In3Ni2 in P-3m1 (under biaxial strain of +2% in the (11-20) plane, other dimensions fixed) was studied in WC, where its density of states within about 0.2 eV of the Fermi level equals 0.347 states/eV per atom.
SnSr6S8 in Fm-3m was studied in PBEsol (remark: doubtful), where its mean electronic relative permittivity equals 4.889 and its long-wavelength refractive index (mean over directions) equals 2.211.
CuSr2 in I4/mmm was studied in LDA, where its volume equals 31.3 Å³ per atom.
Within PBEsol, MgCa2F6 in P-31m is found to have a volume of 13.4 Å³ per atom.
Within HSE06, RuWTiC in P-6m2 is found to have a volume of 12.4 Å³ per atom.
Hg3BeS2Se2 in Fmm2 was studied in HSE06, where its mean electron effective mass equals 0.10 electron masses.
Within r2SCAN, K2LiI2Br in Immm is found to have a mean electron effective mass of 0.35 electron masses.
Pb2Sn3HgTe6 in Cm was studied in PBEsol, where its elastic Debye temperature equals 166.4 K.
Within PET-OMat-S (machine-learned potential), Al3ZnSr2 in Cm is found to have a formation energy of -0.27 eV per atom.
Nb3CN2 in Amm2 was studied in optPBE-vdW, where its volume equals 11.9 Å³ per atom.
germanium disulphide in I-42d (+1.2% uniaxial strain parallel to [110]) was studied in HSE06, where its volume equals 24.7 Å³ per atom. Experimentally, unstrained GeS2 (I-42d) has a volume of 22.88 Å³/atom (diffraction).
Ru6WNbSi4 in I4/mmm was studied in SevenNet-l3i5 (machine-learned potential), where its formation energy equals -0.49 eV per atom.
Within PET-OMat-S (machine-learned potential), RuNb5 in P4/mmm (under uniaxial strain of +1.6% in the [100] direction, other dimensions fixed) is found to have a lowest optical phonon at the zone centre (negative if imaginary) of 70.31 cm⁻¹.
Within HSE06+D3(BJ), GdFClI in R3m (remark: doubtful) is found to have a hole mass (harmonic mean over directions) of 0.652 m_e.
LaSeCl in F-43m was studied in PBEsol (remark: without LO-TO splitting), where its highest zone-center phonon frequency equals 178 cm⁻¹.
Within LDA, ordered MgS0.25Se0.5Te0.25 in Pmm2 is found to have an elastic Debye temperature of 239.7 K.
Hf2Ru6B in Fm-3m was studied in HSE06, where its density of states within about 0.2 eV of the Fermi level equals 0.808 states/eV per atom.
ZnTi3N in P63/mmc was studied in HSE06, where its lowest optical phonon at the zone centre (negative if imaginary) equals 144.2 cm⁻¹.
Within PBEsol, ZnSr5O6 in C2/m (remark: without LO-TO splitting) is found to have a highest zone-center phonon frequency of 448 cm⁻¹.
Within PBEsol, chalcopyrite CGSe (remark: without LO-TO splitting) is found to have a highest zone-center phonon frequency of 244 cm⁻¹. As measured, it has a highest zone-centre phonon of 257 cm⁻¹ (polarised infrared reflectivity).
Within PBEsol, ordered CdS0.8Te0.2 in R3m is found to have a lowest optical phonon at the zone centre (negative if imaginary) of 22.02 cm⁻¹.
ordered Ba0.5Ca0.5Cu2Si2N in Cmmm was studied in HSE12, where its calculated band gap equals 0.00 eV.
Within revPBE0+SOC, Al5In2As4Sb3 in R3m is found to have a calculated smallest direct gap of 0.725 eV.
Within MACE-MPA-0 (machine-learned potential), CaCdSn in P63mc is found to have a formation energy of -0.52 eV per atom.
Within MACE-MPA-0 (machine-learned potential), ScK3Cl6 in R-3 is found to have a shear modulus (Hill average) of 6.67 GPa, a Young's modulus (Hill average) of 17.54 GPa, an elastic constant C11 of 28.23 GPa, an elastic constant C12 of 13.82 GPa, an elastic constant C13 of 9.57 GPa and an elastic constant C33 of 21.62 GPa.
Within PBEsol+DMFT, RhW3 in Immm (lattice fixed to that of W3Ag) is found to have a largest lasting moment of a d shell in the paramagnet of 0.131 μB, a largest instantaneous moment of a d shell of 1.293 μB and a mass enhancement of the quasiparticles of 1.062.
MgBa2S2Br2 in I4/mmm (biaxial ε∥ = -2%, (100) plane) was studied in r2SCAN, where its lattice constant c equals 16.37 Å, its density equals 4.332 g/cm³, its mean distance to the nearest neighbour equals 2.789 Å, its shortest distance from Mg to its first shell of neighbours equals 2.434 Å, its longest distance from Mg to its first shell of neighbours equals 2.515 Å and its strain normal to the (100) plane equals 1.278 %.
Sc6O in P-31m (at 2 GPa) was studied in SCAN+rVV10, where its calculated band gap equals 0.00 eV.
wurtzite CdS in P63mc (+0.5% biaxial strain in the (11-20) plane) was studied in r2SCAN, where its energy relative to the unstrained cell equals 0.204 meV/atom and its mean in-plane stress, positive in tension equals 0.400 GPa.
Within LDA, ordered NbS0.5Se1.5 in P3m1 is found to have a density of states within about 0.2 eV of the Fermi level of 0.872 states/eV per atom.
Ti3Fe in Immm was studied in LDA (remark: without LO-TO splitting), where its highest zone-center phonon frequency equals 310 cm⁻¹.
Within PBEsol, YLiTe2 in P3m1 is found to have a mean electron effective mass of 0.57 electron masses.